At the hybrid DFT (HSE06) level, orthorhombic BaNiGe (Pnma) shows a computed energy gap of 0.00 eV.
According to hybrid DFT (HSE06), CaC2-type YC$_{2}$ (under biaxial strain of +2% in the (001) plane) has a computed energy gap of 0.00 eV. Experiment gives unstrained YC2 (I4/mmm) a band gap of 0 eV (a metal, no gap).
At the HSE12s+SOC level, orthorhombic TaNb$_{2}$CN$_{2}$ (Amm2) shows a computed energy gap of 0.00 eV.
At the WC level, SnGeSi (P-1) shows a computed energy gap of 0.00 eV.
According to hybrid DFT (HSE06), orthorhombic CaMgC$_{4}$ (Cmmm) has a computed energy gap of 3.26 eV.
According to DFT-PBEsol, orthorhombic Ag$_{2}$FeBr$_{4}$ (Cmmm) has a computed energy gap of 0.00 eV.
At the hybrid DFT (HSE06) level, KLaCs2I6 (R3) shows a computed energy gap of 4.63 eV.
At the DD-r2SCANH level, monoclinic CsAuSe$_{3}$ (C2/c) (applied [001]–[010] shear of +3.6%) shows a computed energy gap of 1.69 eV.